Formula & Symmetry & Case & Functional & Result & measured \\
\hline
cubic CoCuGa2(211) surface & Fm-3m & - & r2SCAN meta-GGA & work function 4.7 eV & - \\
orthorhombic LiC10 & Cmmm & - & r2SCAN meta-GGA & shear modulus 116 GPa; Young's modulus 276 GPa & - \\
tetragonal MnFe2Pt & P4/mmm & - & r2SCAN meta-GGA & gain of a spin spiral over the lowest collinear order 0.0 meV per magnetic atom; twist of the spin spiral 0 ° per nm; angle from collinear of the spiral's nearest spins that turn 0.00 °; share of a twist's cost that competing couplings take away 25 % & - \\
Cs2TlCuMn2Te4 & P42/nnm & - & HSE06 hybrid DFT & calculated band gap 0.8 eV & - \\
Cs4Cu5Al3F24 & C2/m & - & r2SCAN+U & formation energy -2.9 eV per atom & - \\
tetragonal LiVO2 & I4_1/amd & - & r2SCAN+U & bulk modulus 156 GPa & - \\
tetragonal Rb3Cd4P2F5 & I4/mmm & - & r2SCAN meta-GGA & density 5.33 g/cm³; energy above competing phases 50 meV/atom; cohesive energy 3.06 eV/atom & - \\
monoclinic Mg2Sc2Se5 & C2/m & - & r2SCAN+rVV10 & calculated band gap 1.6 eV & - \\
AuBi2S & P4/mmm & no spin & r2SCAN+rVV10 & volume 25 Å³ per atom & - \\
orthorhombic K2TiAs2 & Ibam & - & r2SCAN meta-GGA & density 2.92 g/cm³; energy above competing phases -58 meV/atom; cohesive energy 3.25 eV/atom & - \\
trigonal HfZr3Re6Zn2 & P3m1 & - & r2SCAN, quasi-harmonic to first order & mean linear thermal expansion at 300 K by r2SCAN 5.7 10⁻⁶/K; mean linear thermal expansion from 300 to 1000 K by r2SCAN 6.0 10⁻⁶/K; mean Grüneisen parameter at 300 K by r2SCAN 1.62; thermal pressure coefficient at 300 K by r2SCAN 3.81 MPa/K & - \\
Zn2InO4 & P-1 & - & r2SCAN meta-GGA & calculated band gap 1.4 eV & - \\
trigonal CuInO & P-3 & - & r2SCAN meta-GGA & formation energy -0.9 eV per atom & - \\
monoclinic OsNbO4 & C2/m & - & r2SCAN meta-GGA & magnetic moment 0.0 μB per atom & - \\
monoclinic AlTiSe3 & P2_1/m & - & r2SCAN+rVV10 & formation energy -1.1 eV per atom & - \\
monoclinic ZnTa2O5 & C2/c & - & r2SCAN meta-GGA & formation energy -2.4 eV per atom & - \\
orthorhombic FeBe2B2 & Pnnm & - & r2SCAN meta-GGA & magnetic moment 0.0 μB per atom & - \\
trigonal Sr9Ga20O34Cl10 & P-3 & - & r2SCANh & volume 15 Å³ per atom & - \\
tetragonal TiCrMnC & P4/nmm & - & r2SCAN meta-GGA & density 5.77 g/cm³; energy above competing phases 53 meV/atom; cohesive energy 5.19 eV/atom; states at Fermi level 0.35 per eV per atom & - \\
cubic OsTe2 & Pa-3 & compare: structure & RPBE & volume in RPBE 22.96 Å³ per atom; formation energy in RPBE 0.006 eV per atom & volume = 21.81 Å³/atom (diffraction) \\
Sc3InN4 & Pm-3m & - & r2SCAN meta-GGA & magnetic moment 0.0 μB per atom & - \\
rhombohedral Zr8CoNi5Pd3Pb8 & R3m & - & DFT (PBEsol) & bulk modulus 126 GPa & - \\
tetragonal CoV2O4 & I4_1/amd & - & r2SCAN+U & largest atomic moment 2.47 μB; magnetisation 0.16 T; lead of parallel spins over the best other order -55 meV per magnetic atom & CoV2O4 (cubic spinel, Fd-3m): ordered moment = 2.89 μB (for Co, 5 K, neutron powder diffraction); CoV2O4 (spinel, Fd-3m): saturation moment per atom = 0.19 μB (4.2 K) \\
orthorhombic Rb2K2ZrPo4 & Pmmn & - & r2SCAN meta-GGA & formation energy -1.0 eV per atom & - \\
Sr3(AsO4)2 & R-3m & - & r2SCAN meta-GGA & shear modulus 44 GPa; Young's modulus 115 GPa & - \\
monoclinic Mo2SiO7 & P2 & - & r2SCAN+rVV10 & volume 12 Å³ per atom & - \\
tetragonal MgIn2GeN4 & I-42m & - & the RPA on the bulk modulus (on r2SCAN's orbitals) & bulk modulus by the RPA 148 GPa & - \\
hexagonal LaCoPt4 & P6/mmm & - & DFT (PBEsol) & formation energy -0.6 eV per atom & - \\
rhombohedral Ge2Te & R-3m & - & r2SCAN+rVV10 & density 5.84 g/cm³; energy above competing phases 93 meV/atom; cohesive energy 3.50 eV/atom; states at Fermi level 0.33 per eV per atom & - \\
rhombohedral Mg3Be4ON4 & R-3m & - & r2SCAN meta-GGA & shear modulus 172 GPa; Young's modulus 397 GPa & - \\
Cs2SiF6 & Fm-3m & (110) surface & r2SCAN meta-GGA & surface energy 0.2 J/m² & - \\
triclinic TiO2(CO2)2 & P-1 & - & r2SCAN+rVV10 & density 2.27 g/cm³; energy above competing phases 45 meV/atom; cohesive energy 6.16 eV/atom & - \\